AuSO4 in #82 by MACE-MPA-0 (machine-learned potential) => lowest optical-branch frequency at the BZ center (negative for an imaginary mode) 56.38 1/cm
PbGaAlSe4 in #125 by MACE-MPA-0 (machine-learned potential) => VRH shear modulus G 16.47 GPa, E_Hill 42.68 GPa, C11 45.79 GPa, C12 28.74 GPa, C13 20.49 GPa, C33 89.79 GPa
Sc2Fe3Ir in R-3m by HSE06 => N(E) within ~0.2 eV of EF 0.231 states/eV per atom, spin polarization ratio near the Fermi energy 6.75 %, maximum atom-resolved spin moment 3.120 μ_B
Zn4SeSPo2 in #82, +1% strain applied along the [110] axis by HSE06 => calculated VBM–CBM gap 1.21 eV
NiPd4Al5 in #123 by LDA => N(E) within ~0.2 eV of EF 0.331 states/eV per atom
BeHgCdSe3 in #44 by LDA => calculated minimum direct energy gap 0.257 eV
InGa2BAs3P in #8 by r2SCAN => formation energy from the elements -0.20 eV per atom
BaCaOS in #186 by SevenNet-l3i5 (machine-learned potential) => bulk elastic modulus 46 GPa
K4SnGeSe2Te2 in Pm by r2SCAN => static k value 13.3
BaSb2O6 in C2/m by PBEsol => cell volume per atom 16.2 Å³ per atom [measured: BaSb2O6 (P-31m): volume = 15.59 Å³/atom (294 K, diffraction)]
MgZr3 in #139, +0.75% (001) biaxial strain by EAM (force field) => lowest optical-branch frequency at the BZ center (negative for an imaginary mode) 133.7 1/cm
BaAgAl6 in #123 by PET-OMat-S (machine-learned potential) => VRH shear modulus G 25.78 GPa, E_Hill 67.02 GPa, C11 92.43 GPa, C12 17.63 GPa, C13 49.08 GPa, C33 97.98 GPa
TaNb2Mn in #71, constrained to the HfNb2Mn lattice by MACE-MPA-0 (machine-learned potential) => lowest optical-branch frequency at the BZ center (negative for an imaginary mode) 112.8 1/cm
LiVF6 in #12 by PBEsol (remark: doubtful: two programs disagree under PBEsol) => cell volume per atom 13.5 Å³ per atom
Co2AlSi2 in P-3m1, +3% biaxial strain in the (0001) plane by PBEsol => calculated VBM–CBM gap 0.00 eV
Ta4GeSn3 in #65 by HSE06 => lowest optical-branch frequency at the BZ center (negative for an imaginary mode) -59.50 1/cm
TiSi3C4 in #156, +0.8% strain applied along the [1-100] axis by PET-OMat-S (machine-learned potential) => cell volume per atom 11.3 Å³ per atom
Ta2CrRu in Fm-3m by PBEsol => cell volume per atom 14.9 Å³ per atom
AgAl5 in Pmmm by EAM (force field) => cell volume per atom 16.7 Å³ per atom
RbAg2AuS2 in #12, +0.8% (010) biaxial strain by r2SCAN => cell volume per atom 28.7 Å³ per atom
Ba2SnPbO6 in C2/m by r2SCAN (remark: doubtful) => direction-averaged hole mass mh (harmonic mean) 1.735 m0
LaIn2 in Fd-3m by AM05 => N(E) within ~0.2 eV of EF 0.617 states/eV per atom
CdSiTeO6 in #149 by BEEF-vdW (remark: without LO-TO splitting) => highest-frequency Γ mode without LO–TO splitting 706 1/cm
Co2SiGe3 in Pn-3m by PBEsol => formation energy from the elements -0.27 eV per atom
MgZrIrIn in F-43m, +3% biaxial strain in the (001) plane, other dimensions held by PET-OMat-S (machine-learned potential) => strain energy per atom 25.36 meV/atom, average in-plane normal stress (+ tensile, − compressive) 6.946 GPa
Re3N in #187 by rMS-RPBEl => N(E) within ~0.2 eV of EF 0.433 states/eV per atom, mean Fermi velocity ⟨vF⟩ 6.128 10⁵ m/s
Ti3Nb3Ir2 in #155 by OFR2 (remark: doubtful: it includes the strain energy of another functional's geometry) => formation energy from the elements -0.56 eV per atom
AgBa2Br5 in C2/c by r2SCAN => crystal density 4.904 g/cm^3, average nearest-neighbor distance 3.004 angstrom, a 17.26 angstrom, b-axis length 7.400 angstrom, c 8.346 angstrom, conventional-cell β 96.53 degrees
CdSiF6 in #148 by LDA => CBM effective mass 0.59 m0
Si4GeSn3 in #3, +1.2% strain applied along the [001] axis by HSE06 => cell volume per atom 25.6 Å³ per atom
Sr2CuNi2 in Immm by r2SCAN => cell volume per atom 21.0 Å³ per atom
LaWN3 in #26 by PBEsol => formation energy from the elements -1.13 eV per atom